First-principles data

Fe₃CoB₄ (Pm), -1.2% [010] uniaxial strain | DFT (PBEsol) | lattice constant a: 3.944 Å | lattice constant b: 2.928 Å | lattice constant c: 5.310 Å | density: 7.304 g/cm³ | mean distance to the nearest neighbour: 1.945 Å | shortest distance from B to its first shell of neighbours: 1.787 Å
Ti₃Fe₅ (Im3̄m) | DFT (PBEsol) | lattice constant a: 5.754 Å | density: 7.370 g/cm³ | mean distance to the nearest neighbour: 2.492 Å
Th₅Sb₃ (P6₃/mcm), under 4 GPa | r2SCAN meta-GGA | lattice constant a: 9.264 Å | lattice constant c: 6.328 Å | density: 10.77 g/cm³ | mean distance to the nearest neighbour: 3.153 Å | shortest distance from Th to its first shell of neighbours: 3.149 Å | longest distance from Th to its first shell of neighbours: 3.381 Å
Pb₄Sn₃S₅Se₂ (R3m) | DFT (PBE) | lattice constant a: 4.242 Å | lattice constant c: 72.75 Å | density: 6.604 g/cm³ | mean distance to the nearest neighbour: 2.979 Å | shortest distance from S to its first shell of neighbours: 2.942 Å | longest distance from S to its first shell of neighbours: 3.007 Å
LaYAl₂O₆ (I4̄2m) | DFT (PBEsol) | lattice constant a: 5.258 Å | lattice constant c: 7.538 Å | density: 6.021 g/cm³ | mean distance to the nearest neighbour: 1.993 Å
Hf₅NbCN₅ (P3m1), under 16 GPa | DFT (PBE) | lattice constant a: 3.160 Å | lattice constant c: 15.41 Å | density: 13.30 g/cm³ | mean distance to the nearest neighbour: 2.223 Å | shortest distance from Nb to its first shell of neighbours: 2.215 Å | longest distance from Nb to its first shell of neighbours: 2.218 Å
BaNiZn (Pnma) | DFT (PBE) | lattice constant a: 7.416 Å | lattice constant b: 4.223 Å | lattice constant c: 9.331 Å
rock-salt LaSb (Fm-3m), at 0.5 GPa | r2SCAN meta-GGA | lattice constant a: 6.541 Å | density: 6.186 g/cm³ | mean distance to the nearest neighbour: 3.271 Å | shortest distance from La to its first shell of neighbours: 3.271 Å | longest distance from La to its first shell of neighbours: 3.271 Å | change in volume: -0.887 %; vs observed: LaSb (Fm-3m) at ambient pressure: a = 6.501 Å (diffraction)
beta-cristobalite SiO2 (I-42d), at 5 GPa | DFT (PBE) | lattice constant a: 4.644 Å | lattice constant c: 7.323 Å | density: 2.527 g/cm³ | mean distance to the nearest neighbour: 1.624 Å | shortest distance from Si to its first shell of neighbours: 1.624 Å | longest distance from Si to its first shell of neighbours: 1.624 Å; vs observed: SiO2 (tridymite, orthorhombic) at ambient pressure: density = 2.27 g/cm³; SiO2 (β-cristobalite, I-42d) at ambient pressure: a = 5.07, c = 7.17 Å
Bi₂FeAlO₆ (P4/mmm), under 3 GPa | DFT (PBE) | lattice constant a: 3.786 Å | lattice constant c: 7.668 Å | density: 9.015 g/cm³ | mean distance to the nearest neighbour: 2.048 Å | shortest distance from Al to its first shell of neighbours: 1.885 Å | longest distance from Al to its first shell of neighbours: 1.893 Å
Ti₄MoC₅ (R3̄m), +1% [0001] uniaxial strain | DFT (PBE) | lattice constant a: 3.054 Å | lattice constant c: 38.12 Å | density: 5.623 g/cm³ | mean distance to the nearest neighbour: 2.168 Å | shortest distance from Mo to its first shell of neighbours: 2.179 Å | longest distance from Mo to its first shell of neighbours: 2.179 Å
Hf₃Co₃Ni (R3̄) | DFT (PBE) | lattice constant a: 11.67 Å | lattice constant c: 5.281 Å
TiSiC₂ (P3m1), -1.6% [112̄0] uniaxial strain | DFT (PBEsol) | lattice constant a: 3.185 Å | lattice constant c: 15.91 Å | density: 3.602 g/cm³ | mean distance to the nearest neighbour: 1.932 Å | shortest distance from Ti to its first shell of neighbours: 1.975 Å | longest distance from Ti to its first shell of neighbours: 2.071 Å
γ-Ge3N4 (Fd-3m) | DFT (PBEsol) | lattice constant a: 8.248 Å | density: 6.484 g/cm³ | mean distance to the nearest neighbour: 1.930 Å; vs observed: a = 8.213 Å (γ, spinel), density = 6.57 g/cm³ (γ, spinel)
ordered NbAs₀.₅P₀.₅ (Imm2) | DFT (PBEsol) | lattice constant a: 3.355 Å | lattice constant b: 3.403 Å | lattice constant c: 11.45 Å | density: 7.415 g/cm³ | mean distance to the nearest neighbour: 2.541 Å | shortest distance from As to its first shell of neighbours: 2.587 Å
NaCrTeS₄ (P2/m), -4.5% [010] uniaxial strain | DFT (PBE) | lattice constant a: 6.477 Å | lattice constant b: 3.528 Å | lattice constant c: 7.325 Å | density: 3.368 g/cm³ | mean distance to the nearest neighbour: 2.521 Å | shortest distance from S to its first shell of neighbours: 2.423 Å
Ga7AlP2As6 (R3) | DFT (PBEsol) | lattice constant a: 9.698 Å | lattice constant c: 11.89 Å | density: 5.279 g/cm³ | mean distance to the nearest neighbour: 2.392 Å | shortest distance from As to its first shell of neighbours: 2.422 Å | longest distance from As to its first shell of neighbours: 2.501 Å
RbAsF₆ (R3̄), -2.4% [0001] uniaxial strain | DFT (PBE) | lattice constant a: 5.705 Å | density: 3.195 g/cm³ | mean distance to the nearest neighbour: 1.926 Å | shortest distance from Rb to its first shell of neighbours: 2.974 Å | longest distance from Rb to its first shell of neighbours: 2.974 Å
Ta3Nb3Si4 (Amm2), +1.6% biaxial strain in the (001) plane | DFT (PBE) | lattice constant a: 3.577 Å | lattice constant b: 9.682 Å | lattice constant c: 9.407 Å | density: 9.521 g/cm³ | mean distance to the nearest neighbour: 2.558 Å | shortest distance from Ta to its first shell of neighbours: 2.608 Å
ordered Ge₁.₅Si₁.₅N₄ (Imm2), +1.5% [100] uniaxial strain | DFT (PBE) | lattice constant a: 5.768 Å | lattice constant b: 5.711 Å | lattice constant c: 8.003 Å | density: 5.218 g/cm³ | mean distance to the nearest neighbour: 1.875 Å | shortest distance from N to its first shell of neighbours: 1.818 Å
CuCo₂O₂S₂ (Imma), +0.5% [001] uniaxial strain | DFT (PBEsol) | lattice constant a: 5.855 Å | lattice constant b: 6.490 Å | lattice constant c: 8.492 Å | density: 5.713 g/cm³ | mean distance to the nearest neighbour: 2.020 Å | shortest distance from Cu to its first shell of neighbours: 2.071 Å
wurtzite ZnS (P6₃mc) | DFT (PBE) | lattice constant a: 3.846 Å | lattice constant c: 6.308 Å | density: 4.004 g/cm³ | mean distance to the nearest neighbour: 2.357 Å | shortest distance from S to its first shell of neighbours: 2.357 Å | longest distance from S to its first shell of neighbours: 2.362 Å; vs observed: a = 3.82, c = 6.238 Å (wurtzite), density = 4.084 g/cm³ (wurtzite 2H, X-ray density)
Au₃CuSn₄ (P2/m), ε_biax = -1.6% in the (010) plane | r2SCAN meta-GGA | lattice constant a: 5.370 Å | lattice constant b: 4.403 Å | lattice constant c: 7.320 Å | density: 10.84 g/cm³ | mean distance to the nearest neighbour: 2.720 Å | shortest distance from Sn to its first shell of neighbours: 2.753 Å
TiSnSi2O8 (Immm) | DFT (PBE) | lattice constant a: 5.767 Å | lattice constant b: 6.332 Å | lattice constant c: 6.436 Å | density: 4.956 g/cm³ | mean distance to the nearest neighbour: 1.848 Å